{"compound": "zinc blende AlAs", "method": "GGA-PBE", "calculated minimum direct band gap [eV]": 1.976, "measured": "smallest direct gap 3.03 eV (zincblende, 300 K, excitonic gap, high impurity content, photoluminescence)"}
{"compound": "ordered Sc0.5In0.5N", "space_group": "R-3m", "method": "PET-OMAD-S (machine-learned potential)", "wavenumber of the lowest-lying optical phonon at the Brillouin zone centre (negative if imaginary) [cm-1]": 145.9}
{"compound": "GaAl2P3", "space_group": "I-4m2", "system": "ε_[001] = -0.8%, uniaxial", "method": "GGA-PBEsol", "average volume per atom [Å^3/atom]": 20.3}
{"compound": "galena (PbS)", "space_group": "Fm-3m", "system": "at 3 GPa", "method": "PET-OMAD-S (machine-learned potential)", "average volume per atom [Å^3/atom]": 24.5, "measured": "PbS (Fm-3m) at ambient pressure: volume 25.91 Å³/atom (150 K, diffraction)"}
{"compound": "AuInBi", "space_group": "P4/nmm", "method": "SevenNet-0 (machine-learned potential)", "average volume per atom [Å^3/atom]": 27.5}
{"compound": "TiGa", "space_group": "Pm-3m", "method": "GGA-PBEsol", "average volume per atom [Å^3/atom]": 15.3}
{"compound": "rock salt CaS", "method": "GGA-PBE", "hole eff. mass (directional harmonic avg.) [m_0]": 0.492}
{"compound": "Ga2AlBN4", "space_group": "P-42m", "method": "PET-OMat-S+D3(BJ) (machine-learned potential)", "remark": "without LO-TO splitting", "ω_max(Γ) [cm-1]": 751}
{"compound": "Ba2InVO6", "space_group": "Fm-3m", "method": "mBJ", "m_e* [m_0]": 3.13}
{"compound": "VRuSi", "space_group": "F-43m", "method": "GGA-PBEsol", "C44 [GPa]": 45.14, "free-carrier plasma energy averaged over all directions [eV]": 4.331, "direction-averaged ρλ [10⁻¹⁶ Ω m²]": 7.393, "VRH Poisson's ratio": 0.410, "longitudinal sound speed in the polycrystalline material [km s⁻¹]": 6.135, "S-wave velocity of the polycrystalline material [km s⁻¹]": 2.390}
{"compound": "FeSb", "space_group": "P63/mmc", "method": "LAK", "remark": "not the ground state", "magnetic moment [μB per atom]": 1.40}
{"compound": "ordered Cd0.75Hg0.25S", "space_group": "P-43m", "method": "GGA-PBEsol", "crystallographic density D_x [g/cm3]": 5.534, "mean nearest-neighbour (NN) spacing [Å]": 2.529, "a-axis lattice constant [Å]": 5.847, "mean bond length at the Hg site for 4-fold coordination [Å]": 2.549, "mean bond length at the Cd site for 4-fold coordination [Å]": 2.526}
{"compound": "VZrC2", "space_group": "P-6m2", "method": "r2SCAN meta-GGA", "E_f [eV per atom]": -0.47}
{"compound": "TiAlN2", "space_group": "P-4m2", "method": "GGA-PBEsol", "crystallographic density D_x [g/cm3]": 3.792, "mean nearest-neighbour (NN) spacing [Å]": 1.930, "a-axis lattice constant [Å]": 3.170, "lattice constant c [Å]": 4.482, "mean bond length between the Ti site and its 4 nearest neighbours [Å]": 1.964}
{"compound": "Al4As3Sb", "space_group": "P3m1", "method": "PET-OMAD-S (machine-learned potential)", "average volume per atom [Å^3/atom]": 24.3}
{"compound": "TiMoC", "space_group": "P3m1", "method": "GGA-PBEsol", "remark": "without LO-TO splitting", "ω_max(Γ) [cm-1]": 674}